First-principles data

| Formula | Symmetry | Case | experiment | Method | Remark | Result |
|---|---|---|---|---|---|---|
| As2Ga2In2PSb | Pm, monoclinic | - | - | PET-OMat-S (machine-learned potential) | - | formation energy from the elements -0.21 eV per atom |
| CTa2Zr | Cmmm, orthorhombic | (001) plane strained biaxially by -1% | - | DFT-PBEsol | - | electronic DOS in a window of about ±0.2 eV centered on the Fermi energy 0.475 states/eV per atom; average vF 3.848 10⁵ m/s; strain energy Es 4.560 meV/atom; avg. in-plane stress (+ = tension) -4.621 GPa |
| S2SeTe2Zn5 | I-4m2, tetragonal | - | - | DFT-r2SCAN | - | lowest optical phonon frequency at Γ (imaginary shown as negative) 47.11 cm-1; Tr(κL)/3 at 300 K 9.544 W/(m·K); phonon thermal conductivity perpendicular to the c-axis at 300 K 11.17 W/(m·K); isotopically pure lattice thermal conductivity κ_pure at 300 K, averaged over x, y and z 9.879 W/(m·K) |
| AlPtSi | F-43m, cubic | - | - | r2SCAN+rVV10 | - | electronic DOS in a window of about ±0.2 eV centered on the Fermi energy 0.301 states/eV per atom; average vF 9.937 10⁵ m/s; polarization-averaged intraband plasma energy 7.295 eV; product of resistivity and electron mean free path, averaged over directions 10.19 10⁻¹⁶ Ω m² |
| CuNbRu | I4mm, tetragonal | - | - | DFT-r2SCAN | - | formation energy from the elements -0.13 eV per atom |
| ReTa5 | P4/mmm, tetragonal | - | - | SevenNet-l3i5 (machine-learned potential) | without LO-TO splitting | highest phonon wavenumber at q = 0 (without LO–TO splitting) 161 cm-1 |
| O2Pt | R-3m, rhombohedral | - | - | optPBE-vdW | - | lowest optical phonon frequency at Γ (imaginary shown as negative) 485.7 cm-1 |
| Au3Se4V | P-43m, cubic | - | - | WC | - | lowest optical phonon frequency at Γ (imaginary shown as negative) 31.45 cm-1 |
| LaNbO4 | I41/amd | - | LaNbO4 (C2/c): volume 13.95 Å³/atom (diffraction) | DFT-PBEsol | - | volume per atom 16.2 Å3/atom |
| CaMg | Pm-3m, cubic | - | - | DFT-r2SCAN | - | intrinsic resistivity at 300 K 8.0 μΩ-cm |
| B2F8Ta | C2/m, monoclinic | in the VB2F8 lattice | - | rVV10 | - | lowest optical phonon frequency at Γ (imaginary shown as negative) 77.66 cm-1 |
| 10H-CSi | P3m1, trigonal | +1% biaxial strain parallel to (10-10), zero out-of-plane strain | unstrained CSi (wurtzite, P63mc): refractive index 2.648 (at 589.5 nm) | HSE06+BSE | - | n(589 nm) with excitonic effects 2.656 |
| Hg3MgNiRh | C2/m, monoclinic | 12 GPa | - | BLYP | - | electronic DOS in a window of about ±0.2 eV centered on the Fermi energy 0.415 states/eV per atom |
| GeIn2O6Si | P31m, trigonal | - | - | DFT-HSE06 | - | hole effective mass (harmonic mean over directions) 0.895 m₀; arithmetic mean of the Voigt and Reuss shear moduli 53.92 GPa; VRH-averaged elastic modulus E 141.0 GPa; highest phonon frequency at q = 0 for the cell used in the calculation 852.1 cm-1; ΔH_mix relative to InGeO3 (P-31m) and InSiO3 (P-31m) -13.22 meV/atom; ν_VRH 0.307 |
| AlAsInSb | Pmm2, orthorhombic | uniaxial [010] strain of -1.2% | - | MACE-MPA-0 (machine-learned potential) | - | lowest optical phonon frequency at Γ (imaginary shown as negative) 37.67 cm-1 |
| Pb3S5Zn2 | C2/m, monoclinic | - | - | DFT-PBEsol | - | volume per atom 24.2 Å3/atom |
| Co3Ni2Pt | P4/mmm, tetragonal | in the PtNi2Al3 lattice | - | DFT-HSE06 | doubtful: the run may have ended in a false, metastable or unconverged electronic or spin state; without LO-TO splitting | highest phonon wavenumber at q = 0 (without LO–TO splitting) 254 cm-1 |
| CdSeTe3Zn3 | R3m, rhombohedral | - | - | N12 | - | hole effective mass (harmonic mean over directions) 0.194 m₀; arithmetic mean of the Voigt and Reuss shear moduli 21.88 GPa; VRH-averaged elastic modulus E 56.96 GPa; elastic constant C11 81.16 GPa; elastic constant C12 32.23 GPa; elastic constant C13 29.19 GPa |
| As4Ta3Y4Zr | C2/m, monoclinic | - | - | PET-OMat-S (machine-learned potential) | - | aggregate shear-wave velocity VS 2.586 km/s; ΘD (elastic) 310.9 K |
| CoRhRu2 | P2/m, monoclinic | in the Ru2RhPt lattice | - | optB86b-vdW | - | electronic DOS in a window of about ±0.2 eV centered on the Fermi energy 1.454 states/eV per atom; average vF 3.746 10⁵ m/s; DOS spin polarization near EF 1.31 %; maximum local spin moment 0.968 Bohr magnetons |
| AsCd4Cs2K2P3 | Cm, monoclinic | 0.5 GPa | - | DFT-HSE06 | - | computed lowest direct bandgap 0.862 eV |
| Cr3Si | Pm-3n | -1% biaxial strain in the (111) plane | - | PET-OMAD-S (machine-learned potential) | - | lowest optical phonon frequency at Γ (imaginary shown as negative) 219.2 cm-1 |
| AlAs2BaCu | I-4m2, tetragonal | - | - | DFT-HSE06 | without LO-TO splitting | highest phonon wavenumber at q = 0 (without LO–TO splitting) 347 cm-1 |
| HfSi2 | P6222 | - | - | DFT-HSE06 | - | formation energy from the elements -0.49 eV per atom |
| EuGa3La2 | P4/mmm, tetragonal | - | - | PET-OMat-S (machine-learned potential) | - | elastic constant C44 36.93 GPa; ν_VRH 0.287; longitudinal acoustic velocity (polycrystalline average) 3.373 km/s; aggregate shear-wave velocity VS 1.844 km/s; ΘD (elastic) 204.8 K |
| Hg2S5SeZn4 | R3m, rhombohedral | (0001) plane strained biaxially by +1% | - | PET-OMat-S (machine-learned potential) | - | strain energy Es 1.553 meV/atom; avg. in-plane stress (+ = tension) 1.058 GPa |
| HfN3TaZr | C2/c, monoclinic | - | - | DFT-r2SCAN | - | mean interatomic distance between hafnium and its 6 nearest neighbouring atoms 2.234 angstrom; mean interatomic distance between zirconium and its 6 nearest neighbouring atoms 2.271 angstrom |
| Hf4C2AsSe | P-6m2 | - | - | DFT-PBEsol | - | volume per atom 15.4 Å3/atom |
| Co2CuNb | Immm, orthorhombic | - | - | vdW-DF3-opt1 | - | electronic DOS in a window of about ±0.4 eV centered on the Fermi energy 0.583 states/eV per atom |
| ClKO2 | C2/c, monoclinic | - | - | DFT-r2SCAN | - | formation energy from the elements -0.76 eV per atom |
| SnGe3O8 | Cmmm | - | - | DFT-r2SCAN | - | ΘD (elastic) 696.3 K |
| Pd2Pt | Cmcm, orthorhombic | - | - | PET-OMat-S (machine-learned potential) | - | volume per atom 15.3 Å3/atom |